{"compound": "Sc₄PdNi₂Cu", "space_group": "R3̄m", "method": "r2SCAN", "atomic volume [A^3/atom]": 17}
{"compound": "In₂CrN₃", "space_group": "C2/m", "method": "LDA", "net magnetization [μB per atom]": 0.0}
{"compound": "CdZn₂In₂O₆", "space_group": "R3m", "system": "+3% isotropic strain within the (112̄0) plane", "method": "SevenNet-0 (machine-learned potential)", "strain-induced change in total energy [meV atom⁻¹]": 12.27, "average in-plane normal stress (+ tensile, − compressive) [GPa]": 4.679}
{"compound": "ordered Mg₀.₅Hg₀.₅SiP₂", "space_group": "I4̄", "method": "PET-OMAD-S (machine-learned potential)", "modulus of rigidity (Hill average) [GPa]": 34.47, "modulus of elasticity (Hill average) [GPa]": 90.32, "stiffness matrix element C11 [GPa]": 116.6, "stiffness matrix element C12 [GPa]": 62.61, "stiffness matrix element C13 [GPa]": 65.13, "stiffness matrix element C33 [GPa]": 96.96}
{"compound": "TiMo₃Ru₄", "space_group": "P6̄m2", "method": "HISS", "density of states within about 0.2 eV of the Fermi energy [states/eV per atom]": 0.689}
{"compound": "V4Ir", "space_group": "C2/m", "method": "MACE-MPA-0 (machine-learned potential)", "atomic volume [A^3/atom]": 14}
{"compound": "Ta4WMoCu2", "space_group": "Amm2", "method": "PET-OMAD-S (machine-learned potential)", "atomic volume [A^3/atom]": 16}
{"compound": "Z phase (TaCrN)", "system": "+0.75% isotropic strain within the (001) plane", "method": "HSE06", "lowest ω_opt(Γ) (< 0 if imaginary) [cm-1]": 111.8}
{"compound": "Sr2Fe2OS2Cl2", "space_group": "I4/mmm", "system": "+2% uniaxial strain along [001]", "method": "PBEsol", "atomic volume [A^3/atom]": 19}
{"compound": "Zr2Si3", "space_group": "Fdd2", "method": "PET-OMAD-S (machine-learned potential)", "atomic volume [A^3/atom]": 16}
{"compound": "BeZn₄Se₅", "space_group": "R3m", "method": "r2SCAN+D3(BJ)-ATM", "E_form [eV per atom]": -0.8}
{"compound": "AsF₄", "space_group": "P1", "system": "1.5 GPa", "method": "rVV10", "lattice constant a [Å]": 4.675, "cell length b [Å]": 4.660, "lattice constant c [Å]": 6.634, "mass density [g/cc]": 3.826, "avg. NN distance rNN [Å]": 1.773, "shortest As–X distance (X in the first shell) [Å]": 1.740}
{"compound": "Ta₃W₃N₄", "space_group": "P4mm", "method": "PET-OMat-S (machine-learned potential)", "E_form [eV per atom]": -0.7}
{"compound": "B₂PBi", "space_group": "R3m", "system": "cell parameters taken from B₂PSb", "method": "PBEsol", "density of states within about 0.2 eV of the Fermi energy [states/eV per atom]": 0.062}
{"compound": "ZnSiGeO5", "space_group": "C2/c", "method": "AM05+U", "me* [m_e]": 0.35}
{"compound": "Al₂BP₂As", "space_group": "P3m1", "system": "+0.5% isotropic strain within the (0001) plane", "method": "HSE06", "computed band gap [eV]": 1.8}
{"compound": "vanadium digermanide", "space_group": "I4/mmm", "method": "HSE06", "lowest ω_opt(Γ) (< 0 if imaginary) [cm-1]": 170.0}
{"compound": "ordered In₂As₀.₅P₀.₅Bi", "space_group": "I4̄", "system": "+1.5% isotropic strain within the (001) plane", "method": "N12", "lowest ω_opt(Γ) (< 0 if imaginary) [cm-1]": 35.41}
{"compound": "SrPtWO₆", "space_group": "P312", "system": "cell parameters taken from BaPtWO₆", "method": "HSE06", "computed band gap [eV]": 3.4}
{"compound": "ordered In₀.₇₅Al₀.₂₅P", "space_group": "I4̄2m", "system": "cell parameters taken from In₃AlAs₄", "method": "DD-RSH-CAM", "computed band gap [eV]": 1.2, "experiment": "In0.75Al0.25P (alloy, P63mc): band gap 2.05 eV (nanostructure, 300 K, cathodoluminescence)"}
{"compound": "GaAl3P3Sb", "space_group": "Cm", "system": "-3% uniaxial strain along [010], other dimensions held", "method": "PET-OMat-S (machine-learned potential)", "remark": "without LO-TO splitting", "top zone-centre optical mode [cm-1]": 423}
{"compound": "Ag₅Cu", "space_group": "Pmmm", "method": "EAM (force field)", "atomic volume [A^3/atom]": 16}
{"compound": "Na3Ca3AsSb2", "space_group": "P-62m", "method": "PET-OMat-S (machine-learned potential)", "E_form [eV per atom]": -0.8}
{"compound": "ZrRu₂Zn", "space_group": "P4/mmm", "method": "BLYP", "E_form [eV per atom]": -0.3}